Computed values

r²SCAN predicts that Li4ScNp3S8 in No. 166 has an average volume per atom of 20.8 Å³/atom.
r²SCAN predicts that Pd3Cu2Zn4 in No. 12 has a formation energy from the elements of -0.35 eV atom⁻¹.
r²SCAN shifted to the HSE06 gap + SOC gives Y4Bi2S9 in No. 165 a refractive index in the long-wavelength limit of 2.76, a clamped-ion dielectric permittivity ε(∞) of 7.61, an index of refraction at 589 nm of 3.20, a long-wavelength birefringence of 0.055, an optical anisotropy Δn (589 nm) of 0.042 and an E_onset (direct absorption, α = 1/μm) of 2.25 eV.
r²SCAN+rVV10 gives Zn2PuBr8 in No. 12 a minimum zinc–bromine bond distance d_min of 2.29 Å and a minimum plutonium–bromine bond distance d_min of 2.78 Å.
r²SCAN+U+rVV10 gives Tl2MnBr5 in No. 8 an average partial charge on thallium by Bader partitioning of 0.73 e, an average partial charge on manganese by Bader partitioning of 1.37 e and an average partial charge on bromine by Bader partitioning of -0.57 e.
r²SCAN gives Y2RuAu in No. 123 a real permittivity ε′ at 633 nm of -3.9 and an imaginary part of the dielectric function at 633 nm of 13.
r²SCAN predicts that TlHP2O7 in No. 14 has a number of 3p electrons per phosphorus atom in filled states of 1.1, a centroid of the occupied P 3p PDOS (E_VBM = 0) of -5.26 eV, a number of 2p electrons per oxygen atom in filled states of 5.0 and a centroid of the occupied O 2p PDOS (E_VBM = 0) of -2.74 eV.
r²SCAN predicts that ScZrFeCo in No. 216 has an average volume per atom of 15.8 Å³/atom.
r²SCAN predicts that InIrO4 in P21/c has an average partial charge on indium by Bader partitioning of 2.00 e, an average partial charge on iridium by Bader partitioning of 2.10 e and an average partial charge on oxygen by Bader partitioning of -1.03 e.
r²SCAN+rVV10 predicts that RbHoGeS3 in No. 11 has a m*_h,b of 0.41 mₑ and an effective mass of holes in the [101] direction of 1.7 mₑ.
r²SCAN gives Pt2Ga2Bi in No. 139 a stiffness matrix element C11 of 146 GPa, a stiffness matrix element C12 of 111 GPa, a stiffness matrix element C13 of 95.1 GPa, a stiffness matrix element C33 of 210 GPa, a stiffness matrix element C44 of 46.8 GPa and a stiffness matrix element C66 of 29.1 GPa.
r²SCAN+rVV10 predicts that SrGa2Te2Se2 in Cccm has a modulus of elasticity in shear of 18.7 GPa, a modulus of elasticity of 46.8 GPa, a Poisson ratio (ν) of 0.25, a crystallographic density D_x of 5.07 g/cm3, a bulk modulus (K) of 31.0 GPa and a Ranganathan–Ostoja-Starzewski anisotropy index of 0.87.
r²SCAN gives Rb2Ir3NbO12 in No. 5 a Nb quadrupolar coupling magnitude of 31.9 MHz and a highest nuclear quadrupole resonance frequency of niobium of 5.23 MHz.
r²SCAN+rVV10 gives Rb3Y2PaTe6 in No. 12 an average volume per atom of 37.2 Å³/atom.
In the lab, CsMnO4 (Pnma) shows a volume of 19.32 Å³/atom (diffraction). r²SCAN predicts that CsMnO4 in No. 62 has an average volume per atom of 19.1 Å³/atom.
HSE06 predicts that CuPdRh2O6 in No. 65 has a calculated spin-resolved band gap (one channel) of 2.35 eV.
r²SCAN predicts that Sc5Sn2As in I4/mcm has a minimum scandium–tin bond distance d_min of 2.88 Å and a minimum scandium–arsenic bond distance d_min of 3.06 Å.
r²SCAN shifted to the HSE06 gap predicts that K2PmTbO4 in No. 10 (remark: 4f levels left out) has an E_onset (direct absorption, α = 1/μm) of 5.41 eV, a calculated absorption onset energy minus bandgap of 0.13 eV, an E_onset (direct absorption, α = 10/μm) of 5.64 eV, a direct absorption coefficient at 589 nm of 0.00 per μm and an ideal solar cell efficiency η (thickness L = 0.5 μm, direct absorption) of 0.0 %.
r²SCAN+U+rVV10 gives NaTiSnCl6 in No. 15 a separation of the two highest valence bands in the VBM spin channel of 0.46 eV.
r²SCAN predicts that La2Zn15Ga2 in No. 166 has an ε_2 at 0.5 eV excluding the intraband (Drude) term of 63, an ε_2 at 0.75 eV excluding the intraband (Drude) term of 58, an ε_2 at 1 eV excluding the intraband (Drude) term of 51, an ε_2 at 1.25 eV excluding the intraband (Drude) term of 46, an ε_2 at 1.5 eV excluding the intraband (Drude) term of 41 and an ε_2 at 2 eV excluding the intraband (Drude) term of 43.
r²SCAN+U predicts that NH4CuCl3 in P-4m2 has a N(E_F) of 0.12 per eV per atom.
r²SCAN gives Nb5Mo in No. 65 a plasma frequency of 7.05 eV, an rms band velocity at the Fermi level of 5.27 ×10⁵ m/s, a resistivity–mean free path product (ρλ) of 5.73 ×10⁻¹⁶ Ω m², a lowest free-carrier plasma energy of 6.49 eV, a largest principal value of ω_p of 7.99 eV and a figure of merit ρλ along the optimal transport axis of 4.61 ×10⁻¹⁶ Ω m².
r²SCAN+rVV10 predicts that BaAu2SnS4 in No. 20 has a stiffness matrix element C44 of 11.6 GPa, a stiffness matrix element C55 of 22.8 GPa and a stiffness matrix element C66 of 17.1 GPa.
r²SCAN predicts that GdY2N3 in No. 164 has a formation energy from the elements of -1.90 eV atom⁻¹.